{"formula": "tetragonal BiPd12Y2P", "sg": "I4/mmm", "xc": "MS-PBEl", "DOS near E_F (about ±0.4 eV) [states/eV per atom]": 0.463}
{"formula": "MgIn2Se2S2", "sg": "C2", "xc": "DFT (r2SCAN)", "cell volume per atom [A^3/atom]": 27.0}
{"formula": "rhombohedral H6SeSBr2", "sg": "R3m", "case": "+1% equibiaxial strain in (0001)", "xc": "sX-LDA", "calculated smallest valence-to-conduction band gap at the same k-point [eV]": 5.095}
{"formula": "Ga4Al4AsPSb6", "sg": "Cm", "case": "at 3 GPa", "xc": "DFT-PBEsol", "cell volume per atom [A^3/atom]": 25.8}
{"formula": "B2 GaCo", "sg": "Pm-3m", "xc": "DFT (r2SCAN)", "unit-cell edge length a [Å]": 2.844, "volumetric mass density [g cm⁻³]": 9.286, "mean NN distance [Å]": 2.463, "minimum first-shell distance around Co [Å]": 2.463, "longest Co bond length in the first coordination shell [Å]": 2.463, "experimental value": "a = 2.86 Å (B2)"}
{"formula": "tetragonal Ir6AgPt", "sg": "P4/mmm", "xc": "HSE12s", "calculated energy band gap [eV]": 0.00}
{"formula": "CH2ClI", "sg": "Pna21", "case": "at 4 GPa", "xc": "r2SCAN+D3(BJ)", "remark": "doubtful: two programs disagree under rVV10", "orientationally averaged effective hole mass (harmonic average) [m0]": 1.294}
{"formula": "MgScTa", "sg": "I4mm", "case": "on the lattice of MgScZr", "xc": "MS0", "DOS near E_F (about ±0.2 eV) [states/eV per atom]": 0.889, "average band velocity magnitude at E_F [10⁵ m/s]": 3.002}
{"formula": "triclinic iron tungstate (FeWO4)", "sg": "P-1", "case": "constrained to the CuWO4 lattice", "xc": "BLYP", "DOS near E_F (about ±0.4 eV) [states/eV per atom]": 0.501, "electron spin polarization in an energy window around E_F [%]": -99.80, "largest atomic spin magnetic moment [μ_B]": 3.598, "experimental value": "FeWO4 (P2/c): ordered moment 4.75 μB (for Fe, at 30 K, by neutron diffraction, on a powder)"}
{"formula": "tetragonal Mo5VTiTa", "sg": "I4mm", "xc": "DFT-PBEsol", "formation enthalpy [eV per atom]": -0.12}
{"formula": "monoclinic ordered As2Te1.5S1.5", "sg": "Cm", "case": "-1.2% equibiaxial strain in (001)", "xc": "HSE06+D3", "calculated smallest valence-to-conduction band gap at the same k-point [eV]": 1.407, "E_strained − E_unstrained [meV per atom]": 1.806, "mean in-plane stress σ_∥ (positive = tensile) [GPa]": -0.816}
{"formula": "monoclinic AlIn5P6", "sg": "Pm", "case": "+2.25% equibiaxial strain in (010)", "xc": "GLLB-SC", "orientationally averaged effective hole mass (harmonic average) [m0]": 0.212}
{"formula": "hexagonal Ni3GeTe2", "sg": "P6_3/mmc", "xc": "DFT (LDA)", "remark": "doubtful: it includes the strain energy of another functional's geometry", "formation enthalpy [eV per atom]": -0.21}
{"formula": "hexagonal strontium oxide (SrO)", "sg": "P6_3/mmc", "xc": "hybrid DFT (HSE06)", "cell volume per atom [A^3/atom]": 20.3, "experimental value": "SrO (Fm-3m): volume 17.01 Å³/atom (diffraction)"}
{"formula": "AuAlTeSe", "sg": "P4mm", "xc": "SevenNet-l3i5 (machine-learned potential)", "remark": "without LO-TO splitting", "highest optical phonon frequency at Γ [cm-1]": 314}
{"formula": "tetragonal MnPt", "sg": "P4/mmm", "case": "+3% equibiaxial strain in (100)", "xc": "HSE03", "total magnetic moment per atom [μ_B/atom]": 0.00}
{"formula": "rhombohedral ordered Ga0.25Al0.75As", "sg": "R3m", "xc": "DFT-PBEsol", "lowest zone-centre optic mode frequency (negative when imaginary) [cm-1]": 53.99}
{"formula": "AgInTe2", "sg": "I-42d", "xc": "hybrid DFT (HSE06)", "cell volume per atom [A^3/atom]": 34.2, "experimental value": "volume 33.02 Å³/atom (diffraction)"}
{"formula": "trigonal ordered Ga0.25Al0.75Sb0.25As0.75", "sg": "P3m1", "xc": "DFT (r2SCAN)", "formation enthalpy [eV per atom]": -0.45}
{"formula": "trigonal LuYN2", "sg": "P-3m1", "case": "+2.4% biaxial (0001) strain at constant perpendicular cell length", "xc": "DFT-PBEsol", "E_strained − E_unstrained [meV per atom]": 20.29, "mean in-plane stress σ_∥ (positive = tensile) [GPa]": 9.638}
{"formula": "rhombohedral CoLiC2O6", "sg": "R-3", "xc": "DFT (r2SCAN)", "bulk modulus [GPa]": 95}
{"formula": "tetragonal CuIr2Hf", "sg": "P4/mmm", "xc": "hybrid DFT (HSE06)", "remark": "doubtful: it includes the strain energy of another functional's geometry", "formation enthalpy [eV per atom]": -0.70}
{"formula": "Hg2Mg3Se5", "sg": "R3m", "xc": "SevenNet-0 (machine-learned potential)", "lowest zone-centre optic mode frequency (negative when imaginary) [cm-1]": 19.18}
{"formula": "rhombohedral Al2Co5Zr", "sg": "R-3m", "xc": "DFT-PBEsol", "remark": "doubtful", "formation enthalpy [eV per atom]": -0.32}